Crystal; Space group; System; Theory; Remark; Result; experiment
InGaAlSb3; P3m1; (11-20) slab, 6.7 Å film; GGA-PBE; -; surface energy 0.44 J m-2; -
HfZrCN; P4/mmm; point defect Bi(Hf), 1 in 8; GGA-PBE; -; "a-axis length 3.297 Å; unit cell dimension c 4.659 Å; average nearest-neighbor distance at the 6-coordinate dopant site 2.449 Å; atomic volume change ΔΩ/Ω0 2.560 %"; -
MnFe3Co4B4; Amm2; -; PET-OMat-S (machine-learned potential); -; mean atomic volume 8.8 A^3/atom; -
Cu2BiSbS4; Pmn21; -; PET-OMAD-S (machine-learned potential); -; "polycrystalline shear wave velocity 2.070 km/s; Debye temperature from elastic constants 251.5 K"; -
half-Heusler MgCuSn; -; (110) slab, 8.8 Å film; PET-MAD-S 1.6 (machine-learned potential); -; surface energy 1.06 J m-2; -
A15 V3Si; Pm-3n; -; GGA-PBEsol; doubtful; density of states within about 0.4 eV of the Fermi energy 1.161 states/eV per atom; -
cubic perovskite BaNbO3; -; -; PW91; -; mean atomic volume 14.0 A^3/atom; volume 13.18 Å³/atom (diffraction)
wurtzite GaP; P63mc; (10-10) surface, 6.7 Å film; GGA-PBE; -; "average distance from each atom to its closest neighbor 2.324 Å; height difference between the highest and lowest nuclei in the film 4.956 Å; shortest interatomic distance 2.284 Å"; -
Ti2SiGe; Pmmm; neutral point defect Si(Ti) (site 2 of 2), 32-atom cell; GGA-PBE; -; "average outward displacement of the defect's nearest neighbors 0.013 Å; largest displacement magnitude among host-lattice atoms 0.201 Å"; -
SrI2; Pnma; point defect Br(I) (3-fold site), 1 in 16; GGA-PBE; -; "theoretical largest eigenvalue gap in the neighborhood of the Fermi level 3.828 eV; theoretical electronic gap between occupied and empty levels 3.828 eV"; -
In4AlP2As3; Cm; -; r²SCAN; -; mean atomic volume 26.1 A^3/atom; -
MoSeTe; P-6m2; neutral point defect Mo(Se), 24-atom cell, from the pure elements; LDA; doubtful: it includes the strain energy of another functional's geometry; defect formation enthalpy ΔHf 5.46 eV; -
CrF3; R-3c; Co substituting for Cr, 1 in 8; PBE0; -; "theoretical electronic gap between occupied and empty levels 2.543 eV; total spin moment per cell 25 μ_B; max. atomic spin moment ms 3.348 μ_B"; -
TaNb2N3; P-6m2; neutral point defect Nb(Ta), 24-atom cell; GGA-PBE; -; density of states within about 0.4 eV of the Fermi energy 0.112 states/eV per atom; -
Ti2Ag; I4/mmm; neutral point defect Vac(Ag), 27-atom cell, Ag-rich; PET-OMAD-S (machine-learned potential); -; defect formation enthalpy ΔHf 1.45 eV; -
GaInAsSb; R3m; (11-20) surface, 4.3 Å film; GGA-PBEsol; -; electron affinity χ 3.78 eV; -
GaAlN2; Pmn21; -; GGA-PBE; -; theoretical lowest direct bandgap 2.748 eV; -
BN; Fmm2; neutral H interstitial, 24-atom cell, B-rich; LDA; doubtful: it includes the strain energy of another functional's geometry; defect formation enthalpy ΔHf 2.69 eV; -
SnNbVS6; Cm; -; r²SCAN; -; "density of states within about 0.2 eV of the Fermi energy 0.279 states/eV per atom; spin polarisation of the electronic states near the Fermi level 31.50 %; max. atomic spin moment ms 1.248 μ_B"; -
MgSiAsP; I212121; -; GGA-PBEsol; doubtful; "average high-frequency dielectric constant 9.562; zero-frequency electronic refractive index (directional average) 3.092"; -
CuO; P63mc; point defect N(O), 1 in 18; GGA-PBEsol; -; "a-axis length 3.074 Å; unit cell dimension c 5.349 Å; average nearest-neighbor distance at the 4-coordinate dopant site 1.830 Å; atomic volume change ΔΩ/Ω0 -0.236 %"; -
Sb2Ge3O9; P63/m; 2D form, 2 layers; PBEsol+D3(BJ); -; electron affinity χ 2.25 eV; -
α-quartz SiO2; P3121; (0001) surface, 9.1 Å film; HSE06@PBE; -; electron affinity χ 4.23 eV; SiO2 (amorphous): electron affinity 0.9 eV (298 K)
Li2BaMgAsPO8; P3; -; r²SCAN; doubtful: it includes the strain energy of another functional's geometry; E_f -2.60 eV/atom; -
InGa3N4; P1; -; r²SCAN; -; mean atomic volume 12.4 A^3/atom; -
CaAgCoAs2; I-4m2; (100) slab, 6.2 Å film; PW91; -; work function φ 4.07 eV; -
O1-NiO2; P-3m1; sheet, 2 layers; LDA+U; -; ionization potential (IP) 8.83 eV; -
KIn2Ga2; I4/mmm; Al substituting for Ga, 25% Al; optB88-vdW; -; density of states within about 0.4 eV of the Fermi energy 0.316 states/eV per atom; -
Zn5S4Te; I-4m2; -; LDA; -; "a-axis length 3.865 Å; unit cell dimension c 27.03 Å; density 4.793 g/cm^3; average distance from each atom to its closest neighbor 2.339 Å; shortest interatomic distance 2.315 Å"; -
Sn5S7Se3; Cm; 2D form, 1 layer; PBE+D3(BJ); -; E_f -0.39 eV/atom; -
PtPdSi2; Pmn21; (100) slab, 5.3 Å film; GGA-PBE; -; density of states within about 0.4 eV of the Fermi energy 0.431 states/eV per atom; -
SnO; Pbcm; sheet, 2 layers; rev-vdW-DF2; -; "average distance from each atom to its closest neighbor 2.151 Å; thickness t measured between outermost atomic centres 8.591 Å; average layer-to-layer distance 5.918 Å"; -